Computed values

Task: estimate the r2SCAN+rVV10 result for MnPdPtO6 (space group P-31m) (remark: not the ground state).
Answer: volume 11 Å³ per atom

Q: What does BLYP give for orthorhombic NbZr₂Ru₄Ge₂Si₂ (space group Immm, orthorhombic)?
A: The density of states within about 0.4 eV of the Fermi level is 0.583 states/eV per atom.

Task: estimate the r2SCAN+D3(BJ) result for triclinic C₈H₁₀N₂O₆ (space group P1, triclinic) (uniaxial [100] strain of -2.4%).
Answer: lattice constant a 4.715 Å, lattice constant b 5.370 Å, lattice constant c 9.493 Å, density 1.651 g/cm³, mean distance to the nearest neighbour 1.101 Å and shortest distance from H to its first shell of neighbours 0.980 Å
Measurements on C8H10N2O6 (P1) find a = 4.918, b = 5.49, c = 9.532 Å (293 K, X-ray diffraction, on the paper's own axes).

Task: estimate the GGA-PBEsol result for tetragonal YbPd₅Al₂ (space group I4/mmm, tetragonal) (remark: doubtful).
Answer: density of states within about 0.2 eV of the Fermi level 2.815 states/eV per atom

Task: estimate the SOGGA result for orthorhombic Y₂TaCo₂ (space group Immm, orthorhombic) (under biaxial strain of +3% in the (001) plane, other dimensions fixed).
Answer: density of states within about 0.2 eV of the Fermi level 0.948 states/eV per atom, energy relative to the unstrained cell 27.72 meV/atom and mean in-plane stress, positive in tension 7.524 GPa

Q: What does GGA-PBEsol give for Ba2Mn2Rh2As3P (space group C2) (at 1.5 GPa)?
A: The volume is 20 Å³ per atom.

Task: estimate the PET-OMat-S (machine-learned potential) result for tetragonal Co₃Ni₄ (space group I4/mmm, tetragonal).
Answer: bulk modulus 187 GPa

Task: estimate the r²SCAN result for monoclinic HfZrTiNi₄As₃P (space group Pm, monoclinic).
Answer: lattice constant a 6.267 Å, lattice constant b 3.708 Å, lattice constant c 7.132 Å, density 8.098 g/cm³, mean distance to the nearest neighbour 2.420 Å and β of the conventional cell 91.16 °

Q: What does SevenNet-l3i5 (machine-learned potential) give for tetragonal MoTlOF₂ (space group P4/mmm, tetragonal)?
A: The shear modulus (Hill average) is 32.76 GPa, the Young's modulus (Hill average) is 89.56 GPa, the elastic constant C11 is 191.0 GPa, the elastic constant C12 is 54.64 GPa, the elastic constant C13 is 67.33 GPa and the elastic constant C33 is 263.8 GPa.

Q: What does SOGGA give for monoclinic CeWO₄ (space group C2/c, monoclinic) (remark: doubtful: it includes the strain energy of another functional's geometry)?
A: The formation energy is -2.6 eV per atom.

Task: estimate the HISS result for monoclinic C₄H₄N₈ (space group P2₁/c, monoclinic) (remark: doubtful).
Answer: hole mass (harmonic mean over directions) 3.014 m_e

Q: What does GGA-PBEsol give for orthorhombic BaCaRu₂O₆ (space group Pmn2₁, orthorhombic)?
A: The volume is 12 Å³ per atom.

Q: What does HSE give for Ti10TaNb (space group C2/m) (+3.6% biaxial strain in the (001) plane, other dimensions held)?
A: The density of states within about 0.4 eV of the Fermi level is 1.096 states/eV per atom, the energy relative to the unstrained cell is 35.81 meV/atom and the mean in-plane stress, positive in tension is 8.640 GPa.

Task: estimate the rVV10+SOC result for tetragonal CePtSi (space group I4₁md, tetragonal).
Answer: volume 21 Å³ per atom

Q: What does B3LYP give for orthorhombic Cd₄S₂SeTe (space group Pmm2, orthorhombic) (remark: doubtful: it includes the strain energy of another functional's geometry)?
A: The energy relative to the P-4m2 order is -2.904 meV/atom.

Task: estimate the r²SCAN result for hexagonal Sr₅Ga₅Sn (space group P6̄m2, hexagonal).
Answer: formation energy -0.6 eV per atom

Q: What does HSE03 give for GaBPAs (space group Pmm2)?
A: The calculated smallest direct gap is 0.926 eV.

Task: estimate the GGA-PBEsol result for tetragonal VCu (space group P4/mmm, tetragonal) (keeping the VNi lattice).
Answer: density of states within about 0.2 eV of the Fermi level 1.090 states/eV per atom and mean Fermi velocity 3.935 10⁵ m/s

Q: What does r²SCAN give for tetragonal MoPt₄Ni₃ (space group I4/mmm, tetragonal) (4.5 GPa)?
A: The lattice constant a is 3.818 Å, the lattice constant c is 14.64 Å, the density is 16.37 g/cm³, the mean distance to the nearest neighbour is 2.620 Å, the shortest distance from Pt to its first shell of neighbours is 2.606 Å and the longest distance from Pt to its first shell of neighbours is 2.700 Å.

Q: What does r²SCAN give for rhombohedral In₂Ga₃P₄Sb (space group R3m, rhombohedral)?
A: The lattice constant a is 4.081 Å, the lattice constant c is 50.14 Å, the density is 4.714 g/cm³ and the mean distance to the nearest neighbour is 2.440 Å.

Task: estimate the LDA+U result for trigonal MnSe (space group P3̄m1, trigonal) (under biaxial strain of +2% in the (0001) plane, other dimensions fixed).
Answer: calculated smallest direct gap 1.754 eV
Experimentally, MnSe (F-43m) has a band gap of 3.4 eV (film).

Task: estimate the GGA-PBEsol result for In6GaAs7 (space group R3) (on the lattice of In6GaP7).
Answer: bulk modulus 92 GPa

Q: What does GGA-PBEsol give for trigonal Ba₃HfMn₂O₉ (space group P3̄m1, trigonal) (shear strain of +1.5% between the [0001] and [112̄0] directions) (remark: doubtful)?
A: The mean electron effective mass is 0.60 electron masses.

Q: What does DFT-LDA give for tetragonal PdCoIn₄ (space group P4/mmm, tetragonal) (remark: doubtful: it includes the strain energy of another functional's geometry)?
A: The formation energy is -0.2 eV per atom.

Task: estimate the GGA-PBEsol result for tetragonal Ti₂FeCu₉ (space group P4/mmm, tetragonal) (keeping the Ti₂FeNi₉ lattice).
Answer: mean distance to the nearest neighbour 2.473 Å and mean distance from the Cu site to its 12 nearest neighbours 2.501 Å

Q: What does DFT-LDA give for triclinic C₂H₄FNO (space group P1̄, triclinic)?
A: The volume is 8 Å³ per atom.
When C2H4FNO (P-1) is measured, the volume is 9.67 Å³/atom (diffraction).

Task: estimate the PET-OMat-S (machine-learned potential) result for Ga3Al5N7P (space group P3m1).
Answer: formation energy -1.0 eV per atom

Task: estimate the PET-OMat-S (machine-learned potential) result for hexagonal YPd₂Al₃ (space group P6/mmm, hexagonal) (remark: without LO-TO splitting).
Answer: highest zone-center phonon frequency 437 cm⁻¹

Q: What does HSE give for trigonal GaAl₂P₃ (space group P3m1, trigonal) (uniaxial [0001] strain of +1.6%)?
A: The calculated smallest direct gap is 2.953 eV.

Task: estimate the rev-vdW-DF2 result for trigonal TlGeS₃ (space group P3̄1m, trigonal).
Answer: volume 23 Å³ per atom

Task: estimate the BLYP result for orthorhombic UWB₄ (space group Cmmm, orthorhombic) (+1% (001) biaxial strain).
Answer: calculated band gap 0.0 eV

Q: What does DFT-LDA give for hexagonal TaW₂AlC₂ (space group P6₃/mmc, hexagonal)?
A: The calculated band gap is 0.0 eV.